[GW (G₀W₀@r2SCAN)] double perovskite Ba2ScSbO6, substitutional Bi impurity at the Sb site, substitution level 1/4: calculated widest DOS gap near the Fermi level E_F = 4.096 eV, calculated electronic gap between occupied and empty levels = 4.096 eV [expt.: undoped Ba2ScSbO6 (Fm-3m): band gap 4.2 eV (powder, diffuse reflectance)]
[r2SCAN meta-GGA] monoclinic Y2Pt2In3 in #12: volume per atom = 22 Å³ per atom